Simulation summary

## c-BN, biaxially strained by -1.5% in the (001) plane
PBEsol+D3(BJ) results
calculated smallest direct gap: 8.728 eV
expt.: BN (hexagonal (layered), P63/mmc): smallest direct gap = 6.42 eV (film, 300 K, photocurrent excitation spectroscopy)

## hcp La
PBEsol results
volume per atom: 34.5 Å³/atom
expt.: La (Fm-3m): volume = 37.30 Å³/atom (diffraction)

## zinc-blende SiGe, biaxially strained by -0.8% in the (001) plane
PBEsol results
lowest zone-center optical phonon frequency (negative if imaginary): 413.2 cm^-1

## wurtzite AlN (space group P63mc)
HSE06@PBE results
calculated band gap E_g: 5.55 eV
expt.: band gap = 6.28 eV